Computed values

r²SCAN+rVV10 gives hemimorphite (Zn4Si2O7(OH)2·H2O) a density of 3.52 g cm⁻³, a ΔE vs. competing phases of 18 meV per atom and an energy of cohesion of 4.59 eV/atom. In the lab, it shows a density of 3.5 g/cm³ (hemimorphite, specific gravity of mineral).
r²SCANh gives α-BiB3O6 a net magnetization of 0.00 μB/atom.
DFT (r2SCAN) gives Zr63Os (Im-3m) (remark: the magnetic order is undecided) a net magnetization of 0.02 μB/atom.
HSE06 with spin-orbit coupling where it matters, at 300 K gives CdInSbTe (Pmn2_1) (carriers: holes) a HSE06 density-of-states hole mass mdh of 0.34 m0.
DFT (r2SCAN) gives Hf2Si (P6_3/mmc) a density of 11.71 g cm⁻³, a ΔE vs. competing phases of 299 meV per atom, an energy of cohesion of 6.29 eV/atom and a DOS at EF of 0.26 per eV per atom. In the lab, Hf2Si (C16, I4/mcm) shows a density of 11.7 g/cm³ (X-ray density).
hybrid DFT (HSE06) predicts that LaMg2ZnP3 (P6_3/mmc) has a computed smallest direct gap of 2.05 eV, a computed E_gap with SO coupling of 1.11 eV, a density of 3.61 g cm⁻³ and a ΔE vs. competing phases of -11 meV per atom.
DFT (r2SCAN) predicts that Sc5Ge2Sb2 (Cmce) has a heat of formation of -1.03 eV/atom.
DFT (r2SCAN) gives Pt3Sn2 (Cmcm) a V/N of 18.9 A^3/atom.
r²SCAN+D4 predicts that Y3N2 (Fddd) has a V/N of 18.1 A^3/atom.
DFT (r2SCAN) predicts that full-Heusler Fe2TaAl has a density of 10.52 g cm⁻³, a ΔE vs. competing phases of -36 meV per atom and an energy of cohesion of 5.51 eV/atom.
DFT (r2SCAN) predicts that BaPb2Bi2 (R-3m) has a heat of formation of -0.50 eV/atom.
r²SCAN+rVV10 predicts that BaGa2B2O7 (Cmcm) has a bulk modulus B of 93 GPa.
DFT (r2SCAN) gives SiBr2Cl (C2/m) a heat of formation of -1.01 eV/atom.
DFT (r2SCAN) gives a (001)-oriented Cu2HgSiTeS3 surface (Cm) a surface energy γ of 0.30 J/m2.
DFT (r2SCAN) predicts that the (111) surface of FeNi7 (Fm-3m) has a r2SCAN-calculated energy of nondissociative adsorption of CO2 of -0.17 eV.
DFT (r2SCAN) predicts that a (210)-oriented Sc6Pd7Ga16 surface (Fm-3m) has a surface energy γ of 1.19 J/m2.
DFT (r2SCAN) gives a (110)-oriented HfTiSb surface (I4/mmm) a work function Φ of 3.27 eV.
hybrid DFT (HSE06) predicts that Y2Te3 (Fddd) has a computed smallest direct gap of 1.29 eV and a computed E_gap with SO coupling of 0.96 eV.
r²SCAN+rVV10 predicts that IrS4 (P2_1/c) has a heat of formation of -0.28 eV/atom.
r²SCAN+U+rVV10 gives a (021)-oriented γ-Fe2WO6 surface a surface energy γ of 1.34 J/m2.
RPBE predicts that a (001)-oriented Ti2NbPd surface (P4/mmm) has a H adsorption energy (RPBE) of -0.67 eV, a S adsorption energy (RPBE) of -3.676 eV and a DFT-RPBE ΔΔE_ads(H − S) of 3.01 eV.
r²SCAN+U gives CeMoO4 (C2/c) a density of 6.59 g cm⁻³ and a ΔE vs. competing phases of 59 meV per atom.
r²SCAN+U predicts that double perovskite Ba2NiMoO6 (Fm-3m) has a V/N of 13.1 A^3/atom. When it is measured, the volume is 13.03 Å³/atom (diffraction).
DFT (r2SCAN) gives Mn2Ir (Cmcm) a minimum site-exchange energy of two unlike atoms of 0.63 eV.
r²SCAN+rVV10 predicts that Cu2AlBSe4 (I-4) has a heat of formation of -0.45 eV/atom.
DFT (r2SCAN) predicts that the (03-2) surface of Zr15VO32 (P1) (remark: may be polar) has a surface energy γ of 1.19 J/m2.
DFT (r2SCAN) predicts that LiSO3Cl (C2/m) has a net magnetization of 0.00 μB/atom.
DFT (r2SCAN) gives a (31-1)-oriented Ca2Mn3O8 surface (C2/m) an IP of 5.76 eV.
DFT (r2SCAN) predicts that a neutral V(Mg) center in Mg2Ir5B2As (P4/mbm) (Mg-rich) has a formation energy E_f of 2.28 eV.
DFT (r2SCAN) predicts that LiYGa4 (P-6m2) has a bulk modulus B of 68 GPa.
the study of a defect (r²SCAN, against HSE06's band edges) gives a P(i) center in ordered Sn0.25Ge0.5Si0.25 (I-42d) a ΔEf of the defect at midgap under optimal growth conditions for its formation of 3.08 eV and an interstitial formation energy at mid-gap (elemental reference) of 2.72 eV.
DFT (r2SCAN) gives a (0001)-oriented Sc2AuZn16 surface (R3m) (remark: on the ScZn3 side of (0001), next to Sc and Zn) a r2SCAN dissociative adsorption energy of CH4 (adjacent fragments) of -0.01 eV.